DFT results

| Crystal | Symmetry | Method | Remark | ΔE_f [eV per atom] | experiment |
|---|---|---|---|---|---|
| LaZnGa3 | I4mm, no. 107 | rVV10 | - | -0.48 | - |
| FePb | P6/mmm, no. 191 | DFT-r2SCAN | - | 0.31 | - |
| In5SnBi2SbTe | P1, no. 1 | DFT (LDA) | doubtful: it includes the strain energy of another functional's geometry | -0.05 | - |
| Ta2V2GeSi | P4mm | r²SCAN-L | - | -0.45 | - |
| Bi4S5Te | C2/m | DFT-PBEsol | - | -0.27 | - |
| Ba2C3 | Pnnm, no. 58 | PBEsol+D3(BJ) | - | -0.03 | - |
| Au5SiSb | P4/mmm, no. 123 | DFT-HSE06 | doubtful: it includes the strain energy of another functional's geometry | 0.05 | - |
| chalcopyrite AgAlSe2 | I-42d | optPBE-vdW | - | -0.65 | - |
| Au2CdSiTe4 | I-42m, no. 121 | MS1 | - | -0.14 | - |
| Zr2N2Te | P63/mmc | revTPSS | - | -1.49 | - |
| RbKAuSb | P21/m | DFT (LDA) | - | -0.51 | - |
| HfZr2GeO8 | P-42m, no. 111 | MACE-MPA-0 (machine-learned potential) | - | -3.15 | - |
| Ti2Nb4CN5 | P3m1 | PET-OMat-S (machine-learned potential) | - | -1.08 | - |
| LaTaO4 (lanthanum orthotantalate) | C2/c, no. 15 | r²SCAN+rVV10 | - | -3.56 | - |
| B2 PdCu | Pm-3m | DFT (LDA) | - | -0.11 | formation enthalpy = -25.3 kJ/mol |
| La3AuGa2 | P4/mmm, no. 123 | DFT-r2SCAN | - | -0.69 | - |
| Na2HgSiS2Se2 | C2 | PET-OMAD-S+D3(BJ) (machine-learned potential) | - | -0.77 | - |
| MnS2 (manganese disulphide) | P-3m1, no. 164 | RPA@PBEsol | doubtful: it includes the strain energy of another functional's geometry | -0.73 | MnS2 (Pa-3): formation enthalpy = -224 kJ/mol, or -0.774 eV/atom (298 K) |
| Li2CdSiTe4 | I-42m, no. 121 | PET-OMAD-S+D3(BJ) (machine-learned potential) | - | -0.42 | - |
| HfTi2C2 | R-3m, no. 166 | rVV10 | doubtful: it includes the strain energy of another functional's geometry | -0.72 | - |
| Li5NBr2 | Immm, no. 71 | PET-OMAD-S (machine-learned potential) | - | -1.06 | - |
| Cd2HgZnS4 | R3m, no. 160 | DFT-HSE06 | - | -0.67 | - |
| MoSi2C3 | P63mc, no. 186 | r²SCAN+SOC | - | 0.03 | - |
| La2ZnO4 | I4/mmm, no. 139 | BEEF-vdW | - | -2.87 | - |